How well do first-principles methods describe Sr2GaSbO6 (I4/m)?

Lattice constant c
- calculated, DFT-PBE: 8.116 Å
- calculated, DFT-PBEsol: 8.008 Å
- calculated, DFT-r2SCAN: 7.961 Å
- experiment: 7.9 Å (B-site ordered tetragonal double perovskite, 300 K, laboratory powder XRD)

Lattice constant a
- calculated, DFT-r2SCAN: 5.535 Å
- calculated, DFT-PBEsol: 5.526 Å
- calculated, DFT-PBE: 5.595 Å
- experiment: 5.54 Å (B-site ordered tetragonal double perovskite, 300 K, laboratory powder XRD)
- experiment: 7.88 Å (tetragonal)

Density
- calculated, rev-vdW-DF2: 6.18 g/cm³
- calculated, DFT-r2SCAN: 6.3 g/cm³
- calculated, DFT-PBEsol: 6.282 g/cm³
- calculated, r2SCAN+rVV10: 6.36 g/cm³
- calculated, DFT-HSE06: 6.32 g/cm³
- calculated, HSEsol: 6.48 g/cm³
- calculated, DFT-PBE: 6.049 g/cm³
- calculated, r2SCAN+U: 6.3 g/cm³
- calculated, r2SCANh: 6.36 g/cm³
- experiment: 6.22 g/cm³ (tetragonal)

Band gap
- calculated, DFT-HSE06: 3.24 eV
- calculated, AM05: 1.55 eV
- calculated, PBE0: 3.96 eV
- calculated, DFT-PBE: 1.35 eV
- calculated, DFT-PBEsol: 1.56 eV
- calculated, DFT-r2SCAN: 2.25 eV
- calculated, mBEEF: 1.91 eV
- calculated, G0W0 with spin-orbit coupling: 3.85 eV
- calculated, r2SCAN+U: 2.25 eV
- calculated, r2SCAN+rVV10: 2.34 eV
- calculated, HSEsol: 3.54 eV
- calculated, an optimally tuned hybrid with spin-orbit coupling: 4.14 eV
- calculated, mBJ: 3.14 eV
- calculated, DFT (LDA): 1.50 eV
- experiment: 3.52 eV (powder, 295 K, diffuse reflectance)
- experiment: 3.83 eV (B-site ordered tetragonal double perovskite, powder, 300 K, diffuse reflectance)